Simulation summary

Compound	Symmetry	Case	Theory	Remark	Result	observed
LaRu2P2	I4/mmm	+2.4% biaxial strain in the (110) plane, other dimensions held	WC	-	density of states within about 0.2 eV of the Fermi level 0.517 states/eV per atom; energy relative to the unstrained cell 17.99 meV/atom; mean in-plane stress, positive in tension 6.524 GPa	-
ordered BiSbS1.5Te1.5	Cm, monoclinic	-	PET-OMat-S (machine-learned potential)	doubtful: it relaxed to a cell whose proportions differ from the given one's by over 8%	volume 33.3 Å³ per atom	-
BaSrHf2S6	P-6m2	-	DFT (LDA)	-	calculated band gap 0.00 eV	-
BePb2S2Se	P3m1	-	DFT-PBEsol	-	hole mass (harmonic mean over directions) 0.581 m_e	-
barium strontium zirconium oxide BaSr2Zr3O9	P4/mmm, tetragonal	-	rigid-ion Morse (force field)	-	volume 14.5 Å³ per atom	-
ordered Cd0.5Zn0.5Se	P3m1, trigonal	-	DFT-r2SCAN	-	volume 25.6 Å³ per atom	-
Fe2CoNiB4	Pm	-1.5% biaxial strain in the (100) plane	DFT-PBEsol	-	density of states within about 0.2 eV of the Fermi level 0.471 states/eV per atom; spin polarisation near the Fermi level -57.69 %; largest spin moment on one atom 0.666 μB; energy relative to the unstrained cell 5.547 meV/atom; mean in-plane stress, positive in tension -8.047 GPa	-
strontium cobalt vanadium oxide Sr2CoVO6	P4/mmm, tetragonal	at 4 GPa	DFT-PBEsol	-	density of states within about 0.2 eV of the Fermi level 0.406 states/eV per atom; spin polarisation near the Fermi level -58.60 %	-
InGaNSb	P3m1, trigonal	-	PET-OMat-S (machine-learned potential)	-	lowest optical phonon at the zone centre (negative if imaginary) 17.16 cm⁻¹	-
B1 magnesium selenide	-	+2.4% (111) biaxial strain	DFT-PBEsol	-	mean electronic relative permittivity 6.691; long-wavelength refractive index (mean over directions) 2.587; birefringence (extraordinary less ordinary index) -0.006	unstrained MgSe (rock salt, Fm-3m): refractive index = 2.44 (at 589 nm); unstrained MgSe (rock-salt, Fm-3m): electronic permittivity = 5.95
ordered CuIn0.5Ga0.5O2	Pmma, orthorhombic	+3% axial strain in the [001] direction	SevenNet-0+D3(BJ) (machine-learned potential)	-	energy relative to the unstrained cell 4.918 meV/atom; uniaxial stress, positive in tension 4.211 GPa	-
TaW2CN2	P3m1, trigonal	-	MACE-MPA-0 (machine-learned potential)	-	bulk modulus 316 GPa	-
ordered Mg0.2Zn0.8O	R3m, rhombohedral	-	SevenNet-0 (machine-learned potential)	without LO-TO splitting	highest zone-center phonon frequency 586 cm⁻¹	-
ordered W0.25Mo0.75S2	P-6m2, hexagonal	-0.75% axial strain in the [11-20] direction	GFN1-xTB (tight binding)	doubtful: it relaxed to a cell whose proportions differ from the given one's by over 8%	volume 17.5 Å³ per atom	-
ordered Zr0.5Hf0.5C	Pmmn, orthorhombic	-	MACE-MPA-0 (machine-learned potential)	-	formation energy -0.95 eV per atom	-
NbPt2SeTe5	P3m1, trigonal	-	PBE+D3(BJ)	-	density of states within about 0.2 eV of the Fermi level 0.554 states/eV per atom	-
yttrium tantalate (YTaO4)	P-4m2, tetragonal	-	GW (G0W0@PBE)	-	calculated smallest direct gap 4.088 eV	YTaO4 (C2/c): band gap = 5.0 eV (transmittance)
ordered Hf0.5Zr0.5S2	-	2D sheet, -1% in-plane biaxial strain	DFT (LDA)	-	energy relative to the unstrained cell 2.527 meV/atom; mean in-plane stress, positive in tension -1.031 N/m	-
RuWMo2	Fm-3m	-	DFT-PBE	-	elastic Debye temperature 349.0 K	-
Ca2SnO4	Pbam	-0.5% uniaxial strain along [001]	PET-MAD-S 1.6+D3(BJ) (machine-learned potential)	without LO-TO splitting	highest zone-center phonon frequency 614 cm⁻¹	-
indium gallium aluminum arsenide InGa4AlAs6	Cm, monoclinic	-	GFN1-xTB (tight binding)	-	volume 23.8 Å³ per atom	-
In4GaN2As3	R3m, rhombohedral	-	DFT-PBE	-	volume 22.6 Å³ per atom	-
HfSi3O8	Fmm2, orthorhombic	-	HSE06@PBE	-	calculated smallest direct gap 6.544 eV	-
MnRu3	P4/mmm	on the lattice of MnFe3	DFT-PBEsol	-	density of states within about 0.2 eV of the Fermi level 1.185 states/eV per atom; mean Fermi velocity 3.354 10⁵ m/s; spin polarisation near the Fermi level 17.65 %; largest spin moment on one atom 1.864 μB	-
V2N	I41/amd	-	PW91	doubtful: it includes the strain energy of another functional's geometry	formation energy -1.01 eV per atom	V2N (P-31m): formation enthalpy = -264.5 kJ/mol, or -0.9138 eV/atom (298 K)
ordered Ge0.5Si0.5O2	P-42_1m, tetragonal	-	PBE+D3(BJ)	-	calculated smallest direct gap 3.049 eV	-
InAl2N2As	P3m1, trigonal	-	PET-OMat-S (machine-learned potential)	-	volume 16.2 Å³ per atom	-
lithium monoboride (LiB)	P6_3/mmc, hexagonal	-	DFT-PBEsol	-	density of states within about 0.2 eV of the Fermi level 0.139 states/eV per atom	-
magnesium calcium oxide Mg4CaO5	Immm, orthorhombic	-	DFT (LDA)	without LO-TO splitting	highest zone-center phonon frequency 642 cm⁻¹	-
SiGe2N4	I-42d, tetragonal	-0.5% (001) biaxial strain	DFT-PBEsol	-	energy relative to the unstrained cell 0.519 meV/atom; mean in-plane stress, positive in tension -1.408 GPa	-
NiAuSn8 intermetallic	C222, orthorhombic	-	SevenNet-0 (machine-learned potential)	-	formation energy -0.13 eV per atom	-
CaF2	Fm-3m	+1% uniaxial strain along [001], other dimensions held	PBE0@PBE	-	calculated smallest direct gap 10.19 eV	unstrained CaF2 (Fm-3m): smallest direct gap = 12.1 eV (far-UV reflectance)